Simulation summary

Q: What does r2SCAN meta-GGA give for Ta5C4N (R3m)?
A: The volume is 11.1 Å³ per atom.

Task: estimate the DFT (PBEsol) result for Ti6NiPd (Pm-3).
Answer: volume 15.0 Å³ per atom

Task: estimate the r2SCAN meta-GGA result for Y3Ga3Al2O12 (Ia-3d).
Answer: volume 11.2 Å³ per atom

Task: estimate the r2SCAN meta-GGA result for GdBi3O6 (P-4).
Answer: volume 18.0 Å³ per atom

Task: estimate the r2SCAN meta-GGA result for MnNi (P2_1/m).
Answer: volume 12.4 Å³ per atom
As measured, MnNi (P4/mmm) has a volume of 11.89 Å³/atom (diffraction).

Task: estimate the r2SCAN meta-GGA result for SrAg3F6 (Cmmm).
Answer: volume 16.9 Å³ per atom

Q: What does r2SCAN meta-GGA give for La2Pt (Pnma)?
A: The volume is 28.9 Å³ per atom.

Q: What does r2SCAN meta-GGA give for Li11B12C12 (P-31m)?
A: The volume is 7.8 Å³ per atom.